Task: estimate the PBEsol result for FeNi3B2 (Fmm2, No. 42) (remark: not the ground state).
Answer: lattice constant a 4.169 Å, lattice constant b 7.030 Å, lattice constant c 6.993 Å, density 8.218 g/cm³, mean distance to the nearest neighbour 2.107 Å and shortest distance between two atoms 2.084 Å

Q: What does PBE give for Hf2PtCu (P4/mmm)?
A: The calculated band gap is 0.0 eV.

Q: What does rev-vdW-DF2 give for the (100) orthorhombic iridium monosilicide surface (t_film = 8.3 Å)?
A: The work function is 5.3 eV.
Measurements on IrSi (Pnma) find a work function of 5.08 eV (photoemission in UHV).

Q: What does PBE+D3(BJ) give for CaSn2CuO4 (P4mm, No. 99) (remark: doubtful)?
A: The density of states within about 0.4 eV of the Fermi level is 0.245 states/eV per atom.

Q: What does PBEsol give for a neutral In-on-Li antisite defect in LiCuIn2Te4 (I-4, No. 82) ((001) biaxial strain ε = +2%, 32-atom cell, relative to the pure elements) (remark: doubtful)?
A: The defect formation energy is 2.5 eV.

Task: estimate the MACE-MPA-0 (machine-learned potential) result for CaMgTi4O8 (Amm2, No. 38).
Answer: bulk modulus 188 GPa

Q: What does r2SCAN give for the (001) bcc molybdenum surface (t_film = 11.0 Å)?
A: The mean distance to the nearest neighbour is 2.670 Å, the distance between the film's outermost nuclei is 9.150 Å and the shortest distance between two atoms is 2.627 Å.

Q: What does PBEsol give for Zr3TiO8 (I-42m, No. 121)?
A: The static permittivity is 43.

Q: What does PET-MAD-S 1.6 (machine-learned potential) give for C substituting for Ge in GeTe (Cm) (under -1.5% of biaxial strain in the (11-20) plane, 1 in 16)?
A: The substitution energy is 4.1 eV.

Q: What does PBEsol give for Ba3N (P63/mcm, No. 193)?
A: The density of states within about 0.4 eV of the Fermi level is 0.866 states/eV per atom.

Q: What does SCAN give for WMo3Se2Te6 (Pm, No. 6) (remark: doubtful: it includes the strain energy of another functional's geometry)?
A: The energy of formation is -0.3 eV/atom.

Q: What does PBE give for In3Ga4P5As2 (Cm, No. 8)?
A: The bulk modulus is 64 GPa.